Simulation summary

formula, symmetry, case, experiment, theory, remark, result
tetragonal Fe (elemental iron), "I4/mmm, #139", biaxially strained by +2.4% in the (001) plane, "unstrained Fe (Im-3m): volume = 11.64 Å³/atom (10 K, diffraction)", EAM (force field), doubtful: it relaxed to a cell whose proportions differ from the given one's by over 8%, cell volume per atom 11.2 Å³/atom
GeTaCSn, Pmm2, -, -, DFT-PBE, -, unit-cell edge length a 3.330 Å; b lattice parameter 3.751 Å; cell length c 6.416 Å; volumetric mass density 7.962 g/cm3; avg. NN distance r_NN 2.255 Å; shortest Ta–neighbor distance in the first coordination shell 2.078 Å
tetragonal Fe6CoPt, "P4/mmm, #123", "+1.6% (100) biaxial strain, out-of-plane dimension fixed", -, DFT-PBEsol, -, avg. NN distance r_NN 2.474 Å; shortest Pt–neighbor distance in the first coordination shell 2.545 Å; first-shell Pt bond distance (max.) 2.566 Å
tetragonal LaNi2Ge2, "I4/mmm, #139", -, -, DFT-r2SCAN, -, D(E) averaged from about 0.2 eV below to about 0.2 eV above E_F 0.737 states/eV per atom
monoclinic CsCrBr3 (caesium chromium tribromide), "C2/m, #12", -, -, MACE-MPA-0 (machine-learned potential), without LO-TO splitting, highest-frequency Γ mode without LO–TO splitting 250 1/cm
monoclinic GeSi2N4, "P2_1/m, #11", biaxially strained by +0.5% in the (100) plane, -, PBE0@PBE, -, "computed direct gap E_g,dir 5.817 eV"
tetragonal Ir2Pd, "I4/mmm, #139", -3% [001] uniaxial strain, -, SCAN, -, cell volume per atom 13.9 Å³/atom
orthorhombic TaRu2IrO8, "Imm2, #44", at 10 gigapascals, -, DFT (LDA), -, D(E) averaged from about 0.4 eV below to about 0.4 eV above E_F 0.472 states/eV per atom
NbW, Cmmm, -, -, DFT-PBE, -, unit-cell edge length a 3.231 Å; b lattice parameter 4.560 Å; cell length c 4.596 Å; volumetric mass density 13.57 g/cm3; avg. NN distance r_NN 2.795 Å
Ni, Fm-3m, -, saturation moment per atom = 0.606 μB (at absolute zero), DFT (LDA), -, net magnetic moment μ 0.61 Bohr magnetons per atom
trigonal MgZn2S2Se, "P3m1, #156", -, -, revTPSS, -, electron effective mass 0.18 m_e
orthorhombic Ga2AlB2N5, "Imm2, #44", biaxially strained by -3.6% in the (001) plane, -, rVV10, -, unit-cell edge length a 2.824 Å; b lattice parameter 14.09 Å; cell length c 4.361 Å; volumetric mass density 4.937 g/cm3; avg. NN distance r_NN 1.683 Å; shortest Ga–neighbor distance in the first coordination shell 1.909 Å
monoclinic ordered Ga0.25Al0.75N, "Cm, #8", biaxially strained by -1% in the (001) plane, -, DFT-PBE, -, electron effective mass 0.28 m_e
rhombohedral GaAl6Sb7, "R3m, #160", -, -, MACE-MPA-0+D3(BJ) (machine-learned potential), without LO-TO splitting, highest-frequency Γ mode without LO–TO splitting 299 1/cm
orthorhombic W2TeO9, "Cmmm, #65", -2.4% [100] uniaxial strain, -, DFT-PBE, -, unit-cell edge length a 7.255 Å; b lattice parameter 12.85 Å; cell length c 3.829 Å; volumetric mass density 5.948 g/cm3; avg. NN distance r_NN 1.903 Å; shortest Te–neighbor distance in the first coordination shell 1.914 Å
monoclinic ordered Zr0.5Ti0.5V2Si6, "P2, #3", -, -, DFT-PBE, -, D(E) averaged from about 0.4 eV below to about 0.4 eV above E_F 0.365 states/eV per atom
IrNiSi4, R-3m, at 2.5 GPa, -, DFT-PBEsol, -, unit-cell edge length a 3.899 Å; cell length c 19.13 Å; volumetric mass density 7.186 g/cm3; avg. NN distance r_NN 2.351 Å; mean Ir-site bond distance (CN = 8) 2.422 Å
rhombohedral ZnCl2 (zinc(II) chloride), "R-3m, #166", -, ZnCl2 (P21/c): volume = 25.33 Å³/atom (diffraction), DFT (LDA), -, cell volume per atom 19.8 Å³/atom
orthorhombic TiCoPtCu, "Pmmm, #47", -, -, MACE-MPA-0 (machine-learned potential), -, B_0 201 GPa
AuRuV2O7, C2, -, -, DFT-PBE, -, ΔH_f -1.59 eV per atom
rhombohedral Cu2Sc3GaO8, "R-3m, #166", biaxially strained by +1.5% in the (11-20) plane, -, DFT-r2SCAN, "doubtful: the cells may differ in a second way, such as a distortion that only some of them made, so their differences needn't come from the stated change", D(E) averaged from about 0.4 eV below to about 0.4 eV above E_F 0.237 states/eV per atom; spin polarization P close to the Fermi level -91.99 %; maximum local spin moment 0.691 μB; strain energy per atom 9.346 meV per atom; average in-plane stress (tensile positive) 0.124 GPa
cubic Ag2HgBi, "F-43m, #216", -, -, PBE+D3(BJ), -, D(E) averaged from about 0.2 eV below to about 0.2 eV above E_F 0.582 states/eV per atom; average v_F 8.061 10⁵ m/s
rhombohedral RuNiGe4, "R-3m, #166", +2% [11-20] uniaxial strain, -, PET-MAD-S 1.6 (machine-learned potential), -, cell volume per atom 16.1 Å³/atom
monoclinic Ta6CN2, "C2/m, #12", biaxially strained by -1.2% in the (001) plane, -, DFT-PBEsol, -, cell volume per atom 13.2 Å³/atom